Simulation summary

Crystal; Space group; Case; Functional; Remark; Calculated band-gap energy [eV]; measured
CdI2-type silicon disulfide; -; under uniaxial strain of +2.25% in the [11-20] direction; optB88-vdW; -; 1.05; -
trigonal AgTlGeF6; P312; biaxially strained by -1.5% in the (0001) plane; PBEsol; -; 2.83; -
cubic LiTiPdTl; F-43m; -; LDA; -; 0.54; -
cubic AuCu4Sb; F-43m; -; HSE06; -; 0.00; -
trigonal CsK2F3; P-3m1; -; HSE06; -; 7.87; -
orthorhombic Fr2CuAgO4; Amm2; -; HISS; -; 3.68; -
SiSe2; Fdd2; on the lattice of GeSe2; PBEsol; -; 1.94; unstrained SiSe2 (phase not stated): band gap = 2.4 eV
MgCd2SeTe2; Cm; at 4 GPa; evGW0@PBEsol; -; 2.19; -
Fr2MoCuI6; Fm-3m; at 0.5 GPa; HSE06; not the ground state; 1.43; -
tetragonal Sc2TiAlC; P4/mmm; -; HSE12s; -; 0.00; -
orthorhombic AgAuCuSbS4; P222; -; PBEsol; -; 0.28; -
orthorhombic CsMg2Cd2As3; Pmmm; -; HSEsol; -; 1.23; -
SnCdS2; R-3m; on the lattice of SnHgS2; HSE06; doubtful: it relaxed to a cell whose proportions differ from the given one's by over 8%; 0.00; -
trigonal K2Mg2Si2O7; P-31m; -; mTASK; -; 8.59; -
MgSnN2; I-42d; +2% uniaxial strain along [100], other dimensions held; HSE06; -; 2.08; unstrained MgSnN2 (alloy, Fm-3m): band gap = 2.3 eV
wurtzite zinc selenide; -; biaxially strained by +1% in the (11-20) plane; r2SCAN; -; 1.79; unstrained ZnSe (wurtzite, P63mc): band gap = 2.8 eV